[rSCAN] orthorhombic HfZrTi2Si4 (Pmmm), P = 20 GPa: average DOS within approximately ±0.2 eV of the Fermi level = 0.476 states/eV per atom
[GGA-PBE] hexagonal AgAl (P-6m2), (0001) biaxial strain, ε = +1%: average DOS within approximately ±0.2 eV of the Fermi level = 0.251 states/eV per atom, mean magnitude of the group velocity on the Fermi surface = 9.793 10⁵ m/s
[MS2] cubic Cu2NiSn (Fm-3m): average DOS within approximately ±0.2 eV of the Fermi level = 0.405 states/eV per atom, mean magnitude of the group velocity on the Fermi surface = 7.863 10⁵ m/s
[DFT-LDA] antiperovskite La3InN (Pm-3m), -1% biaxial strain in the (001) plane: average DOS within approximately ±0.2 eV of the Fermi level = 0.531 states/eV per atom
[rSCAN] orthorhombic InB3Sb4 (Pmm2): average DOS within approximately ±0.2 eV of the Fermi level = 0.156 states/eV per atom
[GGA-PBEsol] orthorhombic AlBNAs (Pmm2), P = 8 GPa: average DOS within approximately ±0.2 eV of the Fermi level = 0.188 states/eV per atom, mean magnitude of the group velocity on the Fermi surface = 8.565 10⁵ m/s
[GGA-PBE] orthorhombic MnCoPd2 (Pmmm), +2.4% biaxial (100) strain at constant perpendicular cell length: average DOS within approximately ±0.2 eV of the Fermi level = 0.874 states/eV per atom, mean magnitude of the group velocity on the Fermi surface = 3.015 10⁵ m/s, near-EF spin polarization = -65.79 %, largest on-site spin moment = 3.814 μB, energy relative to the unstrained structure = 17.09 meV per atom, average in-plane normal stress (+ tensile, − compressive) = 7.650 GPa
[GGA-PBE] trigonal HfTa3C2N2 (P3m1), -2.4% uniaxial deformation along [0001], cell otherwise fixed: average DOS within approximately ±0.2 eV of the Fermi level = 0.392 states/eV per atom, energy relative to the unstrained structure = 13.12 meV per atom, σ_uniaxial (tensile > 0) = -15.72 GPa
[GGA-PBEsol] B2 RhFe (Pm-3m): average DOS within approximately ±0.2 eV of the Fermi level = 1.022 states/eV per atom, mean magnitude of the group velocity on the Fermi surface = 3.032 10⁵ m/s, near-EF spin polarization = -72.95 %, shear modulus (VRH average) = 87.65 GPa, Hill-averaged Young's modulus = 232.8 GPa, stiffness matrix element C11 = 294.2 GPa; vs measured: Young's modulus = 170 GPa (measured Young's modulus)
[optB88-vdW] trigonal ZrNb2N3 (P-3m1): average DOS within approximately ±0.2 eV of the Fermi level = 0.452 states/eV per atom
[LAK] MnCo2NiB2 (Cm): average DOS within approximately ±0.2 eV of the Fermi level = 0.309 states/eV per atom, near-EF spin polarization = -8.18 %, largest on-site spin moment = 3.327 μB
[GGA-PBEsol] orthorhombic RbAl3C5 (Amm2): average DOS within approximately ±0.2 eV of the Fermi level = 0.249 states/eV per atom
[GGA-PBE] rhombohedral Mo3Cr3Ge2 (R32): average DOS within approximately ±0.2 eV of the Fermi level = 0.679 states/eV per atom
[GGA-PBEsol] orthorhombic TaPtAl2 (Pmc21), uniaxial [001] strain of -1%: average DOS within approximately ±0.2 eV of the Fermi level = 0.500 states/eV per atom, energy relative to the unstrained structure = 0.639 meV per atom, σ_uniaxial (tensile > 0) = -1.367 GPa
[GGA-PBEsol] TiNbRu4IrAl3 (Amm2), -0.75% biaxial strain in the (100) plane (remark: doubtful): average DOS within approximately ±0.2 eV of the Fermi level = 0.396 states/eV per atom
[GGA-PBE] CoPt (Imm2): average DOS within approximately ±0.2 eV of the Fermi level = 1.039 states/eV per atom, near-EF spin polarization = -57.81 %, largest on-site spin moment = 1.937 μB; vs measured: CoPt (P4/mmm): ordered moment = 1.7 μB (powder, for Co, neutron diffraction)
[optB88-vdW] trigonal TiPtSSe3 (P3m1) (remark: doubtful): average DOS within approximately ±0.2 eV of the Fermi level = 0.253 states/eV per atom
[DFT-LDA] Cu2NbN2Br (P-6m2), +4.5% biaxial strain in the (10-10) plane: average DOS within approximately ±0.2 eV of the Fermi level = 0.743 states/eV per atom, energy relative to the unstrained structure = 41.80 meV per atom, average in-plane normal stress (+ tensile, − compressive) = 10.85 GPa
[GGA-PBEsol] tetragonal ScAu2 (I4/mmm): average DOS within approximately ±0.2 eV of the Fermi level = 0.354 states/eV per atom, mean magnitude of the group velocity on the Fermi surface = 5.750 10⁵ m/s, direction-averaged Drude plasma frequency = 4.541 eV, basal-plane Drude plasma energy ħω_p = 4.739 eV, c-axis unscreened plasma energy = 4.117 eV, product of resistivity and electron mean free path, averaged over directions = 16.14 10⁻¹⁶ Ω m²
[rev-vdW-DF2] tetragonal CsGaO2 (P4/mmm), fixed TlGaO2 cell: average DOS within approximately ±0.2 eV of the Fermi level = 0.219 states/eV per atom, mean magnitude of the group velocity on the Fermi surface = 2.911 10⁵ m/s
[r²SCAN] monoclinic Ti2PtNiSi4 (Pm): average DOS within approximately ±0.2 eV of the Fermi level = 0.317 states/eV per atom
[GGA-PBE] cubic LiAgGa2 (Fm-3m): average DOS within approximately ±0.2 eV of the Fermi level = 0.308 states/eV per atom, mean magnitude of the group velocity on the Fermi surface = 11.79 10⁵ m/s
[SCAN] Ca2SbTaO6 (P4/mmm): average DOS within approximately ±0.2 eV of the Fermi level = 0.158 states/eV per atom
[GGA-PBEsol] Mg3Na2P2S (P4/mmm): average DOS within approximately ±0.2 eV of the Fermi level = 0.193 states/eV per atom
[GGA-PBE] HfTaSe2Te2, 2D sheet, +2% uniaxial strain along the shortest lattice vector: average DOS within approximately ±0.2 eV of the Fermi level = 0.470 states/eV per atom
[BLYP] tetragonal La2Sb (I4/mmm): average DOS within approximately ±0.2 eV of the Fermi level = 1.420 states/eV per atom
[GGA-PBEsol] α-WP2, [010]–[001] shear strain: +6.75%: average DOS within approximately ±0.2 eV of the Fermi level = 0.219 states/eV per atom, energy relative to the unstrained structure = 15.69 meV per atom, shear stress = 4.822 GPa
[AM05] tetragonal ThSbSe (P4/nmm), fixed ThSbTe cell: average DOS within approximately ±0.2 eV of the Fermi level = 0.495 states/eV per atom
[DFT-LDA] hexagonal MoReTe4 (P-6m2): average DOS within approximately ±0.2 eV of the Fermi level = 0.662 states/eV per atom
[PBE+D3(BJ)] monoclinic TaPtAs2Br2 (Pm), uniaxial [010] strain of +0.5%: average DOS within approximately ±0.2 eV of the Fermi level = 0.372 states/eV per atom
[GGA-PBE] Sr2TiTaO6 (I4/m) (remark: doubtful): average DOS within approximately ±0.2 eV of the Fermi level = 0.227 states/eV per atom
[r²SCAN] tetragonal FeMn2CSn (P4/mmm): average DOS within approximately ±0.2 eV of the Fermi level = 0.749 states/eV per atom, near-EF spin polarization = -51.15 %, largest on-site spin moment = 2.873 μB